CdZn2Se3 (P3m1) by PBEsol => energy of formation -0.61 eV per atom
Cu₂CdSiSe₄ (Ama2) by SCAN+rVV10 => density of states within about 0.4 eV of the Fermi level 0.337 states/eV per atom
CeCo₃B₂ (P6/mmm), (0001) in-plane biaxial strain of +2% by r²SCAN => lattice constant a 5.121 Å, lattice constant c 2.912 Å, density 8.502 g/cm³, mean distance to the nearest neighbour 2.214 Å, shortest distance from B to its first shell of neighbours 2.075 Å, longest distance from B to its first shell of neighbours 2.075 Å [measured: unstrained CeCo3B2 (P6/mmm): a = 5.057 Å (298 K)]
TiCu₂Al (P4/mmm) by LDA => calculated band gap 0.00 eV
Mg₄RhPd₂Ag (R3̄m), (112̄0) in-plane biaxial strain of -1.5% by r²SCAN => volume 15.6 Å³ per atom
AuInGa₄Se₈ (P4̄2m) by PET-OMAD-S (machine-learned potential) => bulk modulus 38 GPa
SrPtGe₂ (R3̄m) by LDA => density of states within about 0.2 eV of the Fermi level 0.307 states/eV per atom, mean Fermi velocity 7.098 10⁵ m/s
Ag₃CuAl₆ (P3m1) by r²SCAN => density of states within about 0.2 eV of the Fermi level 0.257 states/eV per atom
SrMoWS6 (C2) by PBEsol => volume 22.9 Å³ per atom
Sr3Zn2Sn2 (Immm), +3% biaxial strain in the (001) plane by PBEsol => volume 31.3 Å³ per atom
LaV₂Si₂C (P4/mmm) by r²SCAN => density of states within about 0.2 eV of the Fermi level 0.580 states/eV per atom
MnAl (Pm-3m), +2.4% biaxial strain in the (001) plane, other dimensions held by SevenNet-l3i5 (machine-learned potential) => energy relative to the unstrained cell 8.931 meV/atom, mean in-plane stress, positive in tension 4.283 GPa
K₂PdO₂ (Cmc2₁) by revTPSS => hole mass (harmonic mean over directions) 2.546 m_e
HfS₂Br₂ (C2/m), (001) in-plane biaxial strain of +1.5% by r2SCAN+D3(BJ) => volume 26.4 Å³ per atom
TiMo₃Si₂C₆ (P3m1) by MACE-MPA-0 (machine-learned potential) => energy of formation 0.15 eV per atom
As₄N₆O (Pnnm) by r²SCAN => volume 15.9 Å³ per atom
SrSe (Pm-3m), on the lattice of BaSe by r²SCAN => mean electron mass 0.43 electron masses
Rb₂CdGeTe₄ (I4̄2m), at the lattice parameters of Cs₂CdGeTe₄ by HSE06 => mean electron mass 0.44 electron masses
Y6AsS4 (Cmcm) by PBEsol (remark: without LO-TO splitting) => top optical phonon 332 cm⁻¹
SrCaY4O8 (Amm2), +1.2% biaxial strain in the (001) plane by DD-r2SCANH => calculated band gap 5.78 eV
Ba₂NiPtRu₂Ge₄ (P4̄m2), (001) in-plane biaxial strain of +1.5% by r²SCAN => strain normal to the (001) plane -2.294 %
CuAuSn₈ (C222) by PBEsol (remark: doubtful) => density of states within about 0.2 eV of the Fermi level 0.456 states/eV per atom
SrZrO₃ (R3c) by r²SCAN (remark: doubtful) => volume 13.9 Å³ per atom [measured: SrZrO3 (Pnma): volume = 13.79 Å³/atom (diffraction)]
PtIn₂GeO₆ (R3), uniaxial strain ∥ [0001]: +1.2% by HSE06 => energy relative to the unstrained cell 0.634 meV/atom, uniaxial stress, positive in tension 1.613 GPa